{"formula": "C6 Ge2 Hf1 Ti3", "sg": "P3m1", "xc": "PBEsol", "Debye temperature from elastic wave velocities [K]": 438.8}
{"formula": "Mn2Fe2N", "sg": "P4/mmm", "xc": "HISS", "magnetic moment [μB/atom]": 2.7}
{"formula": "Cu1 Hf2 Sb3", "sg": "P-4m2", "experiment": "a = 3.922, c = 8.595 Å (diffraction)", "xc": "r2SCAN", "a [Å]": 3.902, "c-axis length [Å]": 8.535, "density [g/cm^3]": 10.04, "avg. NN distance r_NN [Å]": 2.869}
{"formula": "Br1 Ga1 H1", "sg": "Immm", "xc": "r2SCAN", "remark": "without LO-TO splitting", "ω_max(Γ) [cm⁻¹]": 4402}
{"formula": "Be1 Cd1 Se2", "sg": "Pmn21", "xc": "r2SCAN+D3(BJ)-ATM", "formation energy from the elements [eV atom⁻¹]": -0.8}
{"formula": "Cd2 Mg1 Se4 Zn1", "sg": "P-42m", "xc": "PET-OMAD-S (machine-learned potential)", "formation energy from the elements [eV atom⁻¹]": -0.7}
{"formula": "Au1 F4 Rb1", "sg": "Immm", "xc": "WC", "formation energy from the elements [eV atom⁻¹]": -1.8}
{"formula": "Ga2 La1 Sc1", "sg": "P4/mmm", "xc": "optB88-vdW", "mean atomic volume [Å^3/atom]": 23}
{"formula": "Y2Cu2In", "sg": "Immm", "xc": "PBEsol", "mean atomic volume [Å^3/atom]": 20}
{"formula": "beta-HfMo2O8", "sg": "C2/c", "case": "+3% uniaxial strain along [100]", "xc": "PBEsol", "mean atomic volume [Å^3/atom]": 13}
{"formula": "Li1 Ta2", "sg": "P21/m", "case": "under an applied pressure of 20 GPa", "xc": "HSE06", "mean atomic volume [Å^3/atom]": 15}
{"formula": "Pt2 Sc1 Zn3", "sg": "P6/mmm", "case": "ε_biax = +1% in the (0001) plane, all other strains zero", "xc": "PBEsol", "remark": "without LO-TO splitting", "ω_max(Γ) [cm⁻¹]": 284}
{"formula": "N2 Ti1 Zr1", "sg": "P-6m2", "xc": "PET-OMAD-S (machine-learned potential)", "mean atomic volume [Å^3/atom]": 11}
{"formula": "Ba2PI", "sg": "R-3m", "xc": "GW (G0W0@PBE)", "theoretical band gap [eV]": 2.1}
{"formula": "Ge3 Si5", "sg": "R3m", "case": "under uniaxial strain of +1.6% in the [0001] direction, other dimensions fixed", "xc": "PET-OMAD-S (machine-learned potential)", "remark": "without LO-TO splitting", "ω_max(Γ) [cm⁻¹]": 476}
{"formula": "Hf2 Mo2 V1", "sg": "R-3m", "case": "under uniaxial strain of +3.6% in the [11-20] direction, other dimensions fixed", "xc": "LDA", "DOS near E_F (about ±0.2 eV) [states/eV per atom]": 1.139}
{"formula": "Ca2 S1 Se2 Sr1", "sg": "Immm", "xc": "r2SCAN+D3(BJ)", "remark": "doubtful", "average electron effective mass [m_e]": 0.41}
{"formula": "Br2 Ca1 Sr1", "sg": "R-3m", "case": "under uniaxial strain of +3% in the [1-100] direction, other dimensions fixed", "xc": "r2SCAN", "lowest Γ-point phonon frequency excluding acoustic modes (imaginary reported as negative) [cm⁻¹]": 40.42}
{"formula": "O2 Pd1", "sg": "R-3m", "xc": "r2SCAN+D3(BJ)", "remark": "without LO-TO splitting", "ω_max(Γ) [cm⁻¹]": 597}
{"formula": "CsLiS", "sg": "R-3m", "xc": "PET-OMAD-S (machine-learned potential)", "remark": "without LO-TO splitting", "ω_max(Γ) [cm⁻¹]": 446}
{"formula": "Al3 Sc2 Zn1", "sg": "R-3m", "case": "under biaxial strain of +1.5% in the (0001) plane", "xc": "LDA", "remark": "without LO-TO splitting", "ω_max(Γ) [cm⁻¹]": 438}
{"formula": "F6 Hg1 Si1", "sg": "R-3", "case": "at the lattice parameters of HgGeF6", "xc": "PBE0", "remark": "without LO-TO splitting", "ω_max(Γ) [cm⁻¹]": 685}
{"formula": "Al1 Cl6 In1", "sg": "C2", "case": "under biaxial strain of +0.5% in the (001) plane", "xc": "rVV10", "theoretical min. direct gap [eV]": 3.329}
{"formula": "Te3 Ti1", "sg": "P21/m", "xc": "LDA", "DOS near E_F (about ±0.4 eV) [states/eV per atom]": 0.409}